## Ge2W(113) surface (Pnma)
r2SCAN results
work function Φ: 4.5 eV

## Cu3Au-type Pt3Ti(221) surface
r2SCAN results
work function Φ: 4.8 eV
measured: Pt3Ti (Pm-3m): work function = 5.02 eV (single crystal, (111) face, ultraviolet photoelectron spectroscopy)

## RuSc2Zn3(21-31) surface (R-3m)
r2SCAN+rVV10 results
work function Φ: 3.7 eV

## Heusler CuAuZn2 (Fm-3m), (110) surface
PBEsol results
work function Φ: 4.8 eV

## CaIr4La8(100) surface (I4/m)
r2SCAN results
work function Φ: 2.8 eV

## N6W5(10-12) surface (P63/mcm)
r2SCAN results
work function Φ: 4.0 eV

## AsTe(210) surface (Fm-3m)
r2SCAN+rVV10 results
work function Φ: 4.4 eV

## C2SiTa4(10-13) surface (P63/mmc)
r2SCAN results
work function Φ: 4.1 eV

## CeIn6PbPt2(105) surface (I4/mmm)
RPBE results
work function Φ: 3.6 eV

## LiAg4Sb (Cmmm), (131) surface
r2SCAN results
work function Φ: 4.3 eV

## BaMg11(112) surface (I41/amd)
r2SCAN results
work function Φ: 3.5 eV

## PTiV(112) surface (Pnma)
r2SCAN results
work function Φ: 4.0 eV